| Compound | Symmetry | Case | Method | Remark | Volume per atom [Å³/atom] | measured |
|---|---|---|---|---|---|---|
| tetragonal Al1 Cu1 | P4_2/mmc, no. 131 | - | AM05 | - | 13 | Al1 Cu1 (C2/m): volume 14.03 Å³/atom (diffraction) |
| orthorhombic Ba2 Bi1 In1 S5 | Cmc2_1, no. 36 | - | r2SCAN+rVV10 | - | 27 | volume 27.36 Å³/atom (293 K, diffraction) |
| PtPdSi4 | P4/mmm | - | HISS | - | 16 | - |
| tetragonal Br1 I2 Li2 Na1 | I4/mmm, no. 139 | at 2 GPa | r2SCAN | - | 25 | - |
| tetragonal Cd3 Se4 Sn1 | I-42m, no. 121 | -2% uniaxial strain along [100] | HSE06 | - | 31 | - |
| orthorhombic cobalt digermanide (CoGe2) | Cmce, no. 64 | - | LDA | - | 14 | - |
| WMo2Pt | P4/mmm | - | PBEsol | - | 15 | - |
| tetragonal Ag1 Al1 Cd2 O4 | I-42m, no. 121 | - | HSE06 | - | 14 | - |
| tetragonal O1 P1 Y1 Zn1 | P4/nmm, no. 129 | - | PBEsol | - | 16 | - |
| tetragonal Pb3 Se1 Sn1 Te3 | P4/mmm, no. 123 | +3% biaxial strain in the (001) plane | GAM | - | 39 | - |
| Al4B2N4AsP | Cm | - | PET-OMat-S (machine-learned potential) | - | 12 | - |
| tetragonal Fe1 Pb2 | P4_2/mnm, no. 136 | - | MACE-MPA-0 (machine-learned potential) | not the ground state | 25 | - |
| 2H-WS2 | P63/mmc | +2% uniaxial strain along [11-20] | GFN1-xTB (tight binding) | doubtful: it relaxed to a cell whose proportions differ from the given one's by over 8% | 17 | unstrained WS2 (P63/mmc): volume 17.68 Å³/atom (diffraction) |
| ZrMnCoGe | F-43m | - | PBEsol | - | 13 | - |
| cubic Cu1 In1 Mg1 Y1 | F-43m, no. 216 | - | PBEsol | - | 20 | - |
| monoclinic Cl1 N3 Sr1 | P2_1/m, no. 11 | - | r2SCAN | - | 17 | - |